Simulation summary

r²SCAN run on PdTa2 (space group P4/nmm, #129) finished: length of lattice vector a = 3.287 angstrom, c lattice constant = 9.391 angstrom, ρ = 15.33 g/cm3, nearest-neighbor distance averaged over all atoms = 2.750 angstrom
r2SCAN+rVV10 run on Hf3S2Se2Te2 (space group P3m1, #156) finished: length of lattice vector a = 3.775 angstrom, c lattice constant = 18.99 angstrom, ρ = 7.174 g/cm3, nearest-neighbor distance averaged over all atoms = 2.660 angstrom
r²SCAN run on C49 HfGe2, -4.5% biaxial strain in the (010) plane finished: length of lattice vector a = 3.614 angstrom, cell length b = 15.68 angstrom, c lattice constant = 3.585 angstrom, ρ = 10.59 g/cm3, nearest-neighbor distance averaged over all atoms = 2.580 angstrom, shortest Ge nearest-neighbour distance = 2.515 angstrom [expt.: HfGe2 (Cmcm): a = 3.815, b = 15.004, c = 3.78 Å (diffraction, on the paper's own axes)]
r²SCAN run on Au5Mo (space group C2/m, #12) finished: length of lattice vector a = 4.943 angstrom, cell length b = 8.574 angstrom, c lattice constant = 4.983 angstrom, ρ = 17.29 g/cm3, nearest-neighbor distance averaged over all atoms = 2.823 angstrom, average distance from Mo to its 12 nearest neighbors = 2.908 angstrom
r²SCAN run on chalcopyrite ZnSiAs2 finished: length of lattice vector a = 5.607 angstrom, c lattice constant = 10.93 angstrom, ρ = 4.706 g/cm3, nearest-neighbor distance averaged over all atoms = 2.387 angstrom [expt.: a = 5.61, c = 10.88 Å, density 4.69 g/cm³ (298 K, pycnometry)]
r²SCAN run on RuTa5 (space group C2/m, #12), +1.5% uniaxial strain along [010] finished: length of lattice vector a = 10.26 angstrom, cell length b = 3.292 angstrom, c lattice constant = 6.468 angstrom, ρ = 16.17 g/cm3, nearest-neighbor distance averaged over all atoms = 2.785 angstrom, shortest Ta nearest-neighbour distance = 2.779 angstrom
r²SCAN run on MgZnS2 (space group P3m1) finished: length of lattice vector a = 3.906 angstrom, c lattice constant = 6.378 angstrom, ρ = 3.031 g/cm3, nearest-neighbor distance averaged over all atoms = 2.363 angstrom, shortest Zn nearest-neighbour distance = 2.336 angstrom, distance from Zn to its farthest first-shell neighbor = 2.375 angstrom
r²SCAN run on Al7PSb6 (space group I-4m2, #119) finished: length of lattice vector a = 4.300 angstrom, c lattice constant = 42.45 angstrom, ρ = 4.022 g/cm3, nearest-neighbor distance averaged over all atoms = 2.619 angstrom
r²SCAN run on PdCo8 (space group I4/mmm), +3% biaxial strain in the (001) plane finished: length of lattice vector a = 7.814 angstrom, c lattice constant = 3.413 angstrom, ρ = 9.210 g/cm3, nearest-neighbor distance averaged over all atoms = 2.456 angstrom, shortest Pd nearest-neighbour distance = 2.565 angstrom, distance from Pd to its farthest first-shell neighbor = 2.636 angstrom
PBEsol run on CaO2 (space group Cmcm) finished: length of lattice vector a = 4.498 angstrom, cell length b = 8.153 angstrom, c lattice constant = 4.547 angstrom, ρ = 2.871 g/cm3, nearest-neighbor distance averaged over all atoms = 1.784 angstrom [expt.: CaO2 (I4/mmm): density 3.23 g/cm³]
HSE06 run on ZnB2O4 (space group C2/c, #15) (remark: doubtful: two programs disagree under PBEsol) finished: length of lattice vector a = 9.249 angstrom
r²SCAN run on SnTaBa2O6 (space group P4/mmm, #123), -0.75% uniaxial strain along [110] finished: length of lattice vector a = 4.143 angstrom, c lattice constant = 8.431 angstrom, ρ = 7.693 g/cm3, nearest-neighbor distance averaged over all atoms = 2.207 angstrom, shortest Sn nearest-neighbour distance = 2.071 angstrom, distance from Sn to its farthest first-shell neighbor = 2.256 angstrom
HSE06 run on Ag4NaCl5 (space group I4/mmm, #139), +0.75% uniaxial strain along [001] finished: length of lattice vector a = 3.958 angstrom, c lattice constant = 28.25 angstrom, ρ = 4.740 g/cm3, nearest-neighbor distance averaged over all atoms = 2.799 angstrom, shortest Na nearest-neighbour distance = 2.799 angstrom, distance from Na to its farthest first-shell neighbor = 2.844 angstrom
r2SCAN+D3(BJ) run on GeGaSbSe (space group P3m1, #156) finished: length of lattice vector a = 3.956 angstrom, c lattice constant = 8.052 angstrom, ρ = 5.221 g/cm3, nearest-neighbor distance averaged over all atoms = 2.488 angstrom
r²SCAN run on ZnSrO2 (space group Pnma, #62) finished: length of lattice vector a = 5.818 angstrom, cell length b = 3.337 angstrom, c lattice constant = 11.33 angstrom, ρ = 5.587 g/cm3, nearest-neighbor distance averaged over all atoms = 2.110 angstrom [expt.: a = 5.84, b = 3.35, c = 11.37 Å (diffraction, on the paper's own axes)]
r²SCAN run on GaHgSbTe (space group R3m, #160) finished: length of lattice vector a = 4.451 angstrom, c lattice constant = 22.32 angstrom, ρ = 6.759 g/cm3, nearest-neighbor distance averaged over all atoms = 2.684 angstrom, average distance from Sb to its 4 nearest neighbors = 2.705 angstrom
r²SCAN run on Ba3PtO4 (space group I4/mmm), +0.5% biaxial strain in the (001) plane finished: length of lattice vector a = 6.431 angstrom, c lattice constant = 7.095 angstrom, ρ = 7.595 g/cm3, nearest-neighbor distance averaged over all atoms = 2.317 angstrom, shortest Pt nearest-neighbour distance = 2.050 angstrom, distance from Pt to its farthest first-shell neighbor = 2.050 angstrom
r²SCAN run on AlInScN3 (space group P3m1, #156), at 8 GPa finished: length of lattice vector a = 3.094 angstrom, c lattice constant = 7.560 angstrom, ρ = 6.063 g/cm3, nearest-neighbor distance averaged over all atoms = 2.153 angstrom, shortest In nearest-neighbour distance = 2.253 angstrom, distance from In to its farthest first-shell neighbor = 2.285 angstrom
r²SCAN run on NiPt7 (space group Fm-3m, #225) finished: length of lattice vector a = 7.805 angstrom, ρ = 19.90 g/cm3, nearest-neighbor distance averaged over all atoms = 2.759 angstrom
r²SCAN run on PtAu2Hg (space group Cmm2) finished: length of lattice vector a = 4.188 angstrom, cell length b = 4.211 angstrom, c lattice constant = 8.021 angstrom, ρ = 18.54 g/cm3, nearest-neighbor distance averaged over all atoms = 2.855 angstrom, average distance from Hg to its 12 nearest neighbors = 2.951 angstrom
PBEsol run on YCuOSe (space group P4/nmm) finished: length of lattice vector a = 3.844 angstrom, c lattice constant = 8.586 angstrom, ρ = 6.479 g/cm3, nearest-neighbor distance averaged over all atoms = 2.352 angstrom [expt.: a = 3.879, c = 8.731 Å (tetragonal layered LaCuOS-type, powder XRD)]
r2SCAN+D3(BJ) run on ZrTe2S (space group P21/m, #11) finished: length of lattice vector a = 5.576 angstrom, cell length b = 3.873 angstrom, c lattice constant = 10.03 angstrom, ρ = 5.897 g/cm3, nearest-neighbor distance averaged over all atoms = 2.636 angstrom, angle β between the conventional lattice vectors a and c = 100.3 deg
r²SCAN run on MnCuZn6 (space group P4/mmm) finished: length of lattice vector a = 3.961 angstrom, c lattice constant = 6.894 angstrom, ρ = 7.843 g/cm3, nearest-neighbor distance averaged over all atoms = 2.609 angstrom, shortest Zn nearest-neighbour distance = 2.592 angstrom, distance from Zn to its farthest first-shell neighbor = 2.801 angstrom
PBEsol run on NaNO2 (space group Imm2, #44), at 2.5 GPa finished: length of lattice vector a = 3.373 angstrom, cell length b = 5.369 angstrom, c lattice constant = 5.404 angstrom, ρ = 2.342 g/cm3, nearest-neighbor distance averaged over all atoms = 1.546 angstrom, shortest O nearest-neighbour distance = 1.265 angstrom [expt.: NaNO2 (Imm2): a = 3.665, b = 5.358, c = 5.67 Å (diffraction, on the paper's own axes); NaNO2 (β, Imm2) at ambient pressure: density 2.168 g/cm³ (298 K)]
r²SCAN run on MgZr3Ir2NiAl2 (space group Amm2) finished: length of lattice vector a = 3.526 angstrom, cell length b = 12.30 angstrom, c lattice constant = 7.160 angstrom, ρ = 8.507 g/cm3, nearest-neighbor distance averaged over all atoms = 2.611 angstrom
r²SCAN run on ordered Cd0.75Zn0.25Te (space group Pm, #6) finished: length of lattice vector a = 7.478 angstrom, cell length b = 4.540 angstrom, c lattice constant = 7.895 angstrom, ρ = 5.657 g/cm3, nearest-neighbor distance averaged over all atoms = 2.747 angstrom, angle β between the conventional lattice vectors a and c = 90.03 deg
r²SCAN run on spinel Mg2GeO4 finished: length of lattice vector a = 8.242 angstrom, ρ = 4.396 g/cm3, nearest-neighbor distance averaged over all atoms = 1.864 angstrom, shortest Mg nearest-neighbor distance = 2.060 angstrom [expt.: a = 8.225 Å (spinel), density 4.389 g/cm³ (spinel, single crystal, 298 K)]
HSE06+D3 run on ZrSe2 (space group R-3m) finished: length of lattice vector a = 3.776 angstrom, c lattice constant = 19.46 angstrom, ρ = 5.163 g/cm3, nearest-neighbor distance averaged over all atoms = 2.683 angstrom, shortest Zr nearest-neighbour distance = 2.683 angstrom, distance from Zr to its farthest first-shell neighbor = 2.683 angstrom [expt.: ZrSe2 (P-3m1): density 5.47 g/cm³]
r²SCAN run on SnPbO3 (space group R-3, #148) finished: length of lattice vector a = 5.431 angstrom, ρ = 7.131 g/cm3, nearest-neighbor distance averaged over all atoms = 2.106 angstrom, shortest Sn nearest-neighbour distance = 2.068 angstrom, distance from Sn to its farthest first-shell neighbor = 2.071 angstrom [expt.: SnPbO3 (phase not stated): density 8.1 g/cm³]
r²SCAN run on Al2Be2Si2P5N (space group P1, #1), -3.6% uniaxial strain along [100] finished: length of lattice vector a = 5.944 angstrom, cell length b = 6.170 angstrom, c lattice constant = 6.758 angstrom, ρ = 2.628 g/cm3, nearest-neighbor distance averaged over all atoms = 2.026 angstrom, shortest N nearest-neighbour distance = 1.833 angstrom
r²SCAN run on Al5W (space group P6322, #182) finished: length of lattice vector a = 4.869 angstrom, c lattice constant = 8.833 angstrom, ρ = 5.838 g/cm3, nearest-neighbor distance averaged over all atoms = 2.738 angstrom [expt.: Al5W (δ, hexagonal, P63): density 5.71 g/cm³ (X-ray)]
r²SCAN run on SnSrO3 (space group Cmcm, #63) finished: length of lattice vector a = 3.187 angstrom, cell length b = 10.78 angstrom, c lattice constant = 7.706 angstrom, ρ = 6.381 g/cm3, nearest-neighbor distance averaged over all atoms = 2.169 angstrom, average distance from Sr to its 8 nearest neighbors = 2.598 angstrom [expt.: SnSrO3 (orthorhombic, Pnma): density 6.56 g/cm³ (powder, X-ray density)]